First-principles data

SnGe (tin germanide) (P63/mmc) | GFN1-xTB (tight binding) (remark: doubtful: it relaxed to a cell whose proportions differ from the given one's by over 8%) | G_VRH: 35.21 GPa | Young's modulus E in the Hill approximation: 94.36 GPa | ΔE relative to P3m1: -198.6 meV/atom | νH: 0.340 | longitudinal sound speed in the polycrystalline material: 4.421 km s⁻¹ | S-wave velocity of the polycrystalline material: 2.177 km s⁻¹
CsI (Fm-3m), +1.5% biaxial strain in the (001) plane | MACE-MPA-0 (machine-learned potential) (remark: without LO-TO splitting) | top zone-centre optical mode: 69 1/cm; vs lab value: unstrained CsI (Pm-3m): highest zone-centre phonon = 63.7 cm⁻¹ (give or take 1.7)
Sr2TiHfO6 (strontium titanium hafnium oxide) (P4/mmm), external pressure of 3 GPa | PBE | a-axis length: 4.031 Å | unit-cell edge length c: 7.996 Å | density ρ: 6.359 g cm⁻³ | ⟨dNN⟩: 2.137 Å | shortest Sr–X distance (X in the first shell): 2.771 Å | maximum first-shell bond length around strontium: 2.908 Å
SrZrNi4P4 (strontium zirconium nickel phosphide) (C2/m) | PBEsol (remark: without LO-TO splitting) | top zone-centre optical mode: 418 1/cm
cubic Na3Sb | SCAN | mean atomic volume: 26 Å^3/atom; vs lab value: Na3Sb (P63/mmc): volume = 29.48 Å³/atom (diffraction)
Ga3AlO6 (gallium aluminum oxide) (R3) | PBEsol | mean atomic volume: 9 Å^3/atom
Sr2HfNbO6 (strontium hafnium niobium oxide) (P4/mmm) | r2SCAN | N(E) within ~0.2 eV of EF: 0.235 states/eV per atom
AsCrLuS (P4/nmm) | PBEsol | N(E) within ~0.2 eV of EF: 0.274 states/eV per atom | highest spin moment of any atom: 2.587 μB
wurtzite MgTe (P63mc) | HSEsol | calculated E_gap: 3.2 eV; vs lab value: band gap = 3.49 eV (β, wurtzite, direct)
NaLiY2Se4 (Cm) | r2SCAN | mean bond length between the Se site and its 6 nearest neighbours: 2.898 Å
TaCu intermetallic (P-6m2) | EAM (force field) | lowest optical phonon frequency at Γ (imaginary shown as negative): 74.54 1/cm
Bi2S3 (bismuth sulfide), free-standing 2D crystal, uniaxial ε = +1.5% along the shortest lattice translation | LDA (remark: doubtful) | reciprocal of the direction-averaged inverse hole effective mass: 1.266 mₑ
GeSi (P3m1), uniaxially strained by -2% along [0001] | GFN1-xTB (tight binding) | mean atomic volume: 23 Å^3/atom
Bi2O6Te (R-3) | MACE-MPA-0 (machine-learned potential) | G_VRH: 13.84 GPa | Young's modulus E in the Hill approximation: 34.72 GPa | C11: 45.28 GPa | C12: 30.95 GPa | C13: -4.08 GPa | C33: 75.70 GPa
KLuHf2O6 (potassium lutetium hafnium oxide) (Amm2), external pressure of 15 GPa | PBE | reciprocal of the direction-averaged inverse hole effective mass: 1.518 mₑ
HgSeTe2Zn2 (P3m1), external pressure of 6 GPa | Stillinger-Weber (force field) (remark: without LO-TO splitting) | top zone-centre optical mode: 328 1/cm